PtCoNi2Si4 (Pm) (+0.8% uniaxial strain along [010]) was studied in PET-OMAD-S (machine-learned potential), where its volume equals 12.5 Å³ per atom.
MgZnCd2O4 (Cmc21) (-3.6% biaxial strain in the (010) plane) was studied in r²SCAN, where its energy relative to the unstrained cell equals 13.69 meV/atom and its mean in-plane stress, positive in tension equals -4.170 GPa.
Within PBE+D3(BJ), orthorhombic MoWNb2Se8 (No. 44) (+3% biaxial strain in (010), no Poisson relaxation) is found to have an energy relative to the unstrained cell of 22.21 meV/atom and a mean in-plane stress, positive in tension of 5.641 GPa.
cubic CaHF (No. 216) (using the CdHF cell parameters) was studied in PBE+rVV10L, where its theoretical smallest direct gap equals 5.081 eV.
Within r²SCAN, Ag5CrO4 (Pmn21) is found to have a net moment of 0.00 μB per atom.
rhombohedral GaBAsP (No. 160) was studied in r2SCAN+rVV10, where its density equals 4.602 g/cm³, its mean distance to the nearest neighbour equals 2.093 Å, its lattice constant a equals 3.609 Å, its lattice constant c equals 17.89 Å and its mean distance from the P site to its first shell of neighbours equals 1.955 Å.
Within PBEsol, rhombohedral Hf3Al4C6 (No. 166) (-0.75% biaxial strain parallel to (0001)) is found to have a lattice constant a of 3.277 Å, a lattice constant c of 48.81 Å, a density of 7.853 g/cm³, a mean distance to the nearest neighbour of 2.099 Å, a shortest distance from Al to its first shell of neighbours of 1.921 Å and a longest distance from Al to its first shell of neighbours of 2.193 Å.
hexagonal CdS (No. 186) (+0.5% biaxial strain parallel to (10-10)) was studied in Stillinger-Weber (force field), where its energy relative to the unstrained cell equals 0.508 meV/atom and its mean in-plane stress, positive in tension equals 0.654 GPa.
A 2D form of Ge2MoCrTe6 (in-plane uniaxial ε = +2%, ⊥ shortest lattice translation, other dimensions kept constant) was studied in PET-OMat-S (machine-learned potential), where its energy relative to the unstrained cell equals 2.439 meV/atom and its uniaxial stress, positive in tension equals 0.934 N/m.
Within PBEsol, trigonal MoZrHf2N4 (No. 156) (applied [1-100]–[0001] shear of +3.6%) is found to have a mean distance to the nearest neighbour of 2.206 Å, a shortest distance from Zr to its first shell of neighbours of 2.290 Å and a longest distance from Zr to its first shell of neighbours of 2.382 Å.
Within r2SCAN+rVV10, B1 TiC is found to have a volume of 10.1 Å³ per atom. Measurements on TiC (Fm-3m) find a volume of 10.13 Å³/atom (diffraction).
orthorhombic MoVTi2Si4 (No. 25) was studied in PET-OMAD-S (machine-learned potential) (remark: doubtful: it relaxed to a cell whose proportions differ from the given one's by over 8%), where its shear modulus (Hill average) equals 72.87 GPa, its Young's modulus (Hill average) equals 190.1 GPa, its Poisson's ratio (Hill average) equals 0.304, its longitudinal speed of sound in a polycrystal equals 7.010 km/s, its transverse speed of sound in a polycrystal equals 3.717 km/s and its elastic Debye temperature equals 513.5 K.
Ru (16 GPa) was studied in WC, where its density of states within about 0.2 eV of the Fermi level equals 0.764 states/eV per atom.
rhombohedral ordered In0.5Ga1.5O3 (No. 146) (+1.5% biaxial strain parallel to (0001)) was studied in CHGNet 0.3.0 (machine-learned potential), where its volume equals 11.0 Å³ per atom.
monoclinic WO3 (No. 14) (ε_[010] = -1%, uniaxial) was studied in PBEsol, where its volume equals 13.6 Å³ per atom. In experiments on unstrained WO3 (P21/c), the volume is 13.24 Å³/atom (diffraction).
tetragonal InTh2 (No. 140) was studied in r²SCAN, where its lowest optical phonon at the zone centre (negative if imaginary) equals 54.92 cm⁻¹.
trigonal AsAlN2 (No. 156) was studied in PBE (remark: doubtful: the gap is so narrow that the bands may be crossed or inverted), where its theoretical band gap equals 0.05 eV.
Within SevenNet-l3i5 (machine-learned potential), monoclinic ordered Ge0.5Si0.5O2 (No. 5) (ordered C2 structure with 12% unlike-atom pairs) (remark: doubtful: the cells may differ in a second way, such as a distortion that only some of them made, so their differences needn't come from the stated change) is found to have a volume of 16.4 Å³ per atom.
Sn3GeO8 (C2/m) (-2.4% uniaxial strain along [010]) was studied in PBEsol, where its mean electron mass equals 0.20 electron masses.
Within rSCAN, cubic HgCsBr3 (No. 221) (remark: doubtful) is found to have a density of states within about 0.2 eV of the Fermi level of 0.084 states/eV per atom.
Within HSEsol, inverse perovskite PbCa3O is found to have a theoretical band gap of 0.32 eV.
Within HSE06@PBE, Pb2AlTaO6 (P4/mmm) (+0.5% biaxial strain in the (001) plane) is found to have a theoretical band gap of 2.96 eV.
Within PET-MAD-S 1.6 (machine-learned potential), InGa3P4 (Cm) (+1.2% biaxial strain in the (100) plane) is found to have a volume of 21.9 Å³ per atom.
Within PBE, a 2D form of GaAlIn4S6 (remark: doubtful: it includes the strain energy of another functional's geometry) is found to have an energy of formation of -0.61 eV per atom.